DFT results

HSE06+D3 predicts that Heusler-type trimanganese silicide has a net magnetic moment μ of 0.87 μB per atom.
rev-vdW-DF2 predicts that vanadyl molybdate (P4/n) (remark: in its own antiferromagnetic order) has a net magnetic moment μ of 0.00 μB per atom.
PBE0 gives C14 HfMn2 (P63/mmc) (remark: in its own antiferromagnetic order) a net magnetic moment μ of 0.00 μB per atom.
RPBE gives CdCl2-type nickelous chloride (remark: it relaxed far from the starting structure) a net magnetic moment μ of 0.67 μB per atom.
HSEsol predicts that B2 ScIr (Pm3̄m) has a net magnetic moment μ of 0.00 μB per atom.
optB88-vdW predicts that B20 MnSi (P213) has a net magnetic moment μ of 0.48 μB per atom. In experiments on MnSi (P213), the saturation moment per atom is 0.2 μB (B20, spontaneous moment per Mn; helimagnetic in zero field).
HSE06+D3 predicts that EuIr₂Si₂ (I4/mmm) has a net magnetic moment μ of 1.40 μB per atom.
r2SCAN gives β-Ti₃Au (Pm3̄n) (remark: in its own antiferromagnetic order) a net magnetic moment μ of 0.00 μB per atom.
BEEF-vdW predicts that TiB (Pnma) has a net magnetic moment μ of 0.00 μB per atom.
optB86b-vdW gives hexagonal MnPtGa (P6₃/mmc) (remark: in its own antiferromagnetic order) a net magnetic moment μ of 0.00 μB per atom. Measurements on it find a saturation moment per atom of 0.8767 μB (Ni2In type, powder, 4 K, VSM magnetometry).
OFR2 gives CeIr2 (Fd-3m) a net magnetic moment μ of 0.00 μB per atom.
B3LYP predicts that B20 FeGe (P213) (remark: in its own antiferromagnetic order) has a net magnetic moment μ of 0.00 μB per atom. In the lab, it shows a saturation moment per atom of 0.5 μB (B20, bulk, field-saturated helimagnet).
r2SCAN+rVV10 predicts that β-iron monoselenide (P4/nmm) (remark: in its own antiferromagnetic order) has a net magnetic moment μ of 0.00 μB per atom.
HSE06 predicts that KYbSiS₄ (P2₁) (remark: in its own antiferromagnetic order) has a net magnetic moment μ of 0.00 μB per atom.
HSEsol gives C15 ZrCo₂ (Fd3̄m) (remark: in its own antiferromagnetic order) a net magnetic moment μ of 0.00 μB per atom.
HSEsol gives MnNi (P4/mmm) a net magnetic moment μ of 2.50 μB per atom.